{"formula": "Ag10Te", "sg": "I4/mmm", "xc": "r2SCAN+rVV10", "mean atomic volume [A^3/atom]": 19}
{"formula": "Mn4N5Sc", "sg": "P3m1", "case": "neutral V(N) center, N-rich", "xc": "r²SCAN", "E_f [eV]": 1.4}
{"formula": "Ba3Nb32O56V", "sg": "P1", "xc": "r²SCAN", "density [g/cm3]": 6.25, "cohesive energy of the solid [eV atom⁻¹]": 6.81}
{"formula": "brucite (magnesium hydroxide)", "xc": "r2SCAN+rVV10", "E_form [eV atom⁻¹]": -1.9, "expt.": "formation enthalpy = -924.2 kJ/mol (298 K, crystalline)"}
{"formula": "Nb2Ag2Hg7Pb5S4", "sg": "P3m1", "xc": "GGA-PBEsol", "E_form [eV atom⁻¹]": -0.3}
{"formula": "BRbS2", "sg": "R-3c", "xc": "r²SCAN", "mean atomic volume [A^3/atom]": 28, "expt.": "volume = 26.48 Å³/atom (diffraction)"}
{"formula": "MgO4V2", "sg": "I41/a", "xc": "r2SCAN+U", "E_form [eV atom⁻¹]": -2.7}
{"formula": "HfW2C3", "sg": "P63/mmc", "case": "dilute Cu solute", "xc": "r²SCAN", "solution enthalpy ΔH_sol of copper [eV]": 3.01, "enthalpy of dissolution per Cu atom at saturation [eV]": 3.01, "ΔV per Cu atom [Å^3]": -3.6, "heat of solution at saturation minus that from the element [eV]": 0.00}